DFT results

1. KLiSe (space group P4/nmm): r²SCAN cell volume per atom 24.3 Å^3/atom; vs measured: volume 24.62 Å³/atom (diffraction)
2. CSi7 (space group P-4m2): PET-OMat-S (machine-learned potential) cell volume per atom 17.6 Å^3/atom
3. Al3N2Sb (space group P3m1): PBEsol cell volume per atom 14.8 Å^3/atom
4. InNaS<sub>2</sub> (space group R-3m, No. 166): PET-OMAD-S (machine-learned potential) cell volume per atom 20.8 Å^3/atom; vs measured: volume 20.76 Å³/atom (diffraction)